Calculated properties

Q: What does r2SCANh give for trigonal barium nickel tantalate in P-3m1?
A: The lattice constant a is 5.748 Å and the lattice constant c is 7.072 Å.
As measured, Ba3NiTa2O9 (P-3m1) has a = 5.755, c = 7.075 Å (diffraction).

Task: estimate the revPBE result for CsCdInTe3 in C2/c.
Answer: lattice constant a 13.079 Å, lattice constant b 13.079 Å, lattice constant c 25.362 Å and cell angle β 97.41 degrees

Q: What does vdW-DF-cx give for cubic Fe-Mn-Ga compound Fe2MnGa in Fm-3m?
A: The lattice constant a is 5.620 Å.

Q: What does SCAN give for TiRh3 in Pm-3m?
A: The lattice constant a is 3.806 Å.
Experimentally, it has a = 3.823 Å (L1_2).

Q: What does LDA give for orthorhombic strontium zirconium trioxide in Pnma?
A: The lattice constant a is 5.767 Å, the lattice constant b is 8.086 Å and the lattice constant c is 5.705 Å.
As measured, SrZrO3 (Pnma) has a = 4.1 Å (perovskite, on the paper's own axes).

Q: What does HSE06+D3 give for monoclinic Gd(NO3)(OH)2 in P21?
A: The lattice constant a is 6.280 Å, the lattice constant b is 3.718 Å, the lattice constant c is 7.651 Å and the cell angle β is 96.92 degrees.

Q: What does r2SCAN+rVV10 give for L12 ThRh3?
A: The lattice constant a is 4.086 Å.
As measured, it has a = 4.146 Å (diffraction).

Q: What does HSE06 give for orthorhombic barium lanthanum indium sulfide BaLa2In2S7 in Pbam?
A: The lattice constant a is 11.665 Å, the lattice constant b is 12.478 Å and the lattice constant c is 4.070 Å.